DFT results

Al1 C2 V1 (space group P3m1), biaxially strained by +2% in the (0001) plane | DFT (PBE) | mean atomic volume 11.6 Å^3/atom
CdCl2-type nickelous chloride | PET-OMat-S+D3(BJ) (machine-learned potential) | mean atomic volume 19.4 Å^3/atom [measured: volume 20.31 Å³/atom (diffraction)]
As1 Ga3 Sb2 (space group Imm2), uniaxial strain ∥ [100]: -2.4% | PET-OMAD-S (machine-learned potential) | mean atomic volume 26.1 Å^3/atom
TlInSSe (space group P4/mmm), +3.6% biaxial strain in the (100) plane | PW91 | mean atomic volume 27.1 Å^3/atom
Ge13 Pb3 (space group P3m1), pressurized to 4 GPa | DFT (PBE) | mean atomic volume 25.4 Å^3/atom
BaSrTi2O6 (space group Cm), +3% biaxial strain in the (001) plane | PET-OMat-S (machine-learned potential) | mean atomic volume 13.3 Å^3/atom
iron dichloride (space group R-3m) | rev-vdW-DF2 | mean atomic volume 20.4 Å^3/atom [measured: volume 21.91 Å³/atom (diffraction)]
Ag1 Al1 (space group R-3m), uniaxial strain ∥ [0001]: +2.4% | SevenNet-0 (machine-learned potential) | mean atomic volume 17.0 Å^3/atom
Ag1 Al2 Cd4 Ir1 (space group R3m), pressurized to 10 GPa | DFT (PBE) | mean atomic volume 18.2 Å^3/atom
Ca1 Cd1 F4 (space group R-3m), biaxially strained by +0.75% in the (10-10) plane | PET-OMat-S (machine-learned potential) | mean atomic volume 14.0 Å^3/atom
Pb2ZrGeO6 (space group Amm2) | DFT (PBEsol) | mean atomic volume 13.5 Å^3/atom
hR6-calcium disilicide, starting from R-3m structure 2 | DFT (PBEsol) | mean atomic volume 21.3 Å^3/atom [measured: CaSi2 (P-3m1): volume 22.25 Å³/atom (diffraction)]